First-principles data

Formula, Space group, Case, Theory, Remark, Result, experiment
Mg2ZnCdSe4, Cm, "+3% biaxial strain in the (010) plane, other dimensions held", r2SCAN, -, "energy relative to the unstrained cell 16.94 meV/atom; mean in-plane stress, positive in tension 3.276 GPa", -
CaAgSb, "F-43m, #216", -, r²SCAN+D3(BJ), -, volume 26 Å³ per atom, CaAgSb (Pnma): volume = 24.75 Å³/atom (diffraction)
Li₃AgCl₄, "I-42m, #121", -, PBEsol+D3, -, formation energy -1.6 eV per atom, -
Ga₂AlPSb₂, "I-4m2, #119", -, PBEsol, -, mean electron effective mass 0.19 electron masses, -
MgLi2SnTe4, I-4, -, HISS+SOC, -, volume 33 Å³ per atom, -
MgAg2SnSe4, P-42m, -, r2SCAN, -, volume 27 Å³ per atom, -
Ga2Al2PSb3, Fmm2, -, MS1, -, volume 27 Å³ per atom, -
MnNiO2, Cmmm, at 12 GPa, MN15-L, doubtful, density of states within about 0.2 eV of the Fermi level 0.399 states/eV per atom; spin polarisation near the Fermi level -36.80 %; largest spin moment on one atom 4.485 μB, -
Zr₂InN, "R3m, #160", -, mBEEF, -, density of states within about 0.2 eV of the Fermi level 0.422 states/eV per atom; mean Fermi velocity 4.142 10⁵ m/s, -
VIr₂Rh, "P4/mmm, #123", -, r2SCAN, -, volume 14 Å³ per atom, -
AuZn, P4/nmm, -, PBEsol, -, density of states within about 0.4 eV of the Fermi level 0.313 states/eV per atom, -
ε-bismuth sesquioxide, -, -1.5% biaxial strain in the (100) plane, r2SCAN, -, "energy relative to the unstrained cell 2.414 meV/atom; mean in-plane stress, positive in tension -1.457 GPa", -
Cs₂NaZnF₆, "Fm-3m, #225", at 4 GPa, OFR2, "doubtful: the average over energy may be far from the value at the Fermi level itself, and can even change the other way", density of states within about 0.2 eV of the Fermi level 0.893 states/eV per atom, -
InAlBAs₃, "Pmn2₁, #31", -, r2SCAN, -, longitudinal speed of sound in a polycrystal 5.370 km/s; transverse speed of sound in a polycrystal 3.119 km/s; elastic Debye temperature 372.9 K, -
ZrW₂Mo₂C₅, "P3m1, #156", -, WC, doubtful: it includes the strain energy of another functional's geometry, formation energy -0.2 eV per atom, -
In₄Bi, "P-3m1, #164", -, HISS, -, lowest optical phonon at the zone centre (negative if imaginary) 14.99 cm⁻¹, -
OsRuAs₄, "P2/m, #10", -, PBEsol, -, bulk modulus 177 GPa, -
Zn₃CoN, "P4/mmm, #123", +2% uniaxial strain along [001], r²SCAN+SOC, -, net magnetic moment 0.2 μB per atom, -
Pb₂GeSi₇, "Imm2, #44", on the lattice of Sn2GeSi7, rev-vdW-DF2, -, density of states within about 0.2 eV of the Fermi level 0.063 states/eV per atom, -
AsSeCl, "C2/m, #12", at 1 GPa, r²SCAN+D3(BJ), -, lowest optical phonon at the zone centre (negative if imaginary) 61.64 cm⁻¹, -
ZnSnAsSb, "Cc, #9", -, PET-MAD-S 1.6 (machine-learned potential), -, formation energy -0.2 eV per atom, -
Sr₂PtZnN, "P4/mmm, #123", -, HSE06, -, density of states within about 0.2 eV of the Fermi level 0.541 states/eV per atom; shear modulus (Hill average) 29.50 GPa; Young's modulus (Hill average) 76.34 GPa; elastic constant C11 91.77 GPa; elastic constant C12 13.49 GPa; elastic constant C13 49.78 GPa, -
Cr₂Ir, "Cmcm, #63", +2.25% shear strain between [100] and [010], BEEF-vdW, -, calculated band gap 0.0 eV, -
Cd₂Zn₅S₅Te₂, "R3m, #160", -, PBEsol, -, bulk modulus 62 GPa, -